DFT results

Calculations on FeLa2O6Zn (R-3) (at 5 GPa) with AM05 yield a net moment of 0.20 μB per atom.
With r2SCAN meta-GGA, we obtain for AlInO6W (P312) ((10-10) in-plane biaxial strain of +1%) a static permittivity of 31.0.
With r2SCAN meta-GGA, we obtain for TiZr (I4/mmm) a volume of 20.1 Å³ per atom.
Calculations on Ti6O (P-31m) (+1% biaxial strain in the (11-20) plane) with r2SCAN meta-GGA yield a volume of 15.4 Å³ per atom. In experiments on unstrained Ti6O (P-31m), the volume is 15.43 Å³/atom (diffraction).
With DFT (PBEsol), we obtain for MgO3V (Cmcm) a net moment of 0.20 μB per atom.
Calculations on BiIn4P3 (Amm2) (constrained to the In4As3Bi lattice) with DFT (PBEsol) yield a lowest optical phonon at the zone centre (negative if imaginary) of 28.93 cm⁻¹.
With HSE06 hybrid DFT, we obtain for Mn3V2 (I4/mmm) (remark: doubtful: a missing or small moment may come from starting with too little spin, or none; without LO-TO splitting) a top optical phonon of 387 cm⁻¹.
With optB88-vdW, we obtain for Bi2GeTe4 (R3m) an energy of formation of -0.18 eV per atom. Experiment gives Bi2GeTe4 (R-3m) a formation enthalpy of -114 kJ/mol.
Calculations on As4CuWZn2 (I-42m) with r2SCAN+SOC yield a density of states within about 0.2 eV of the Fermi level of 0.497 states/eV per atom.
Calculations on Hf2ZrTi3N6 (C2/m) (+1.6% uniaxial strain along [100], other dimensions held) with PET-MAD-S 1.6 (machine-learned potential) yield a lowest optical phonon at the zone centre (negative if imaginary) of 102.9 cm⁻¹.
Calculations on As2LaNi2Zn (P-3m1) with DFT (PBEsol) yield an energy of formation of -0.71 eV per atom.
Calculations on V3WSi2C2 (P3m1) with AM05+SOC (remark: doubtful: it includes the strain energy of another functional's geometry) yield an energy of formation of -0.47 eV per atom.
With rev-vdW-DF2, we obtain for α-oxygen (O) a volume of 17.6 Å³ per atom.
With WC, we obtain for AgCu3 (I4/mmm) a volume of 12.7 Å³ per atom.
With PBEsol0, we obtain for GdNaSe2 (R-3m) ((0001) in-plane biaxial strain of -2.4%) a net moment of 1.75 μB per atom.
With SevenNet-0+D3(BJ) (machine-learned potential), we obtain for Al3NP2 (Imm2) a lowest optical phonon at the zone centre (negative if imaginary) of 132.1 cm⁻¹.
Calculations on ordered Hg0.2Zn0.8Te (R3m) (-1.5% [1-100] uniaxial strain) with HSE06 hybrid DFT yield a volume of 30.0 Å³ per atom.
Calculations on AsGaIn2Sb2 (P-4m2) (at 4 GPa) with HISS yield a theoretical smallest direct gap of 0.903 eV.
With PET-OMat-S (machine-learned potential), we obtain for Ca2Zn2SiGe (C2/m) an energy of formation of -0.49 eV per atom.
With r2SCAN+D3(BJ), we obtain for IrOI2 (Immm) a volume of 24.6 Å³ per atom.
Calculations on CsH4KRb2 (P4/mmm) with DFT (PBEsol) yield an energy of formation of -0.18 eV per atom.
With rSCAN, we obtain for Ge2LaPdZn (I-4m2) a theoretical band gap of 0.00 eV.
With r2SCAN meta-GGA, we obtain for TiMoPt6 (P4/mmm) a density of states within about 0.2 eV of the Fermi level of 0.678 states/eV per atom, a spin polarisation near the Fermi level of 70.69 % and a largest spin moment on one atom of 1.605 μB.
With HISS, we obtain for Ge2Ni3Pt (P4mm) a theoretical band gap of 0.00 eV.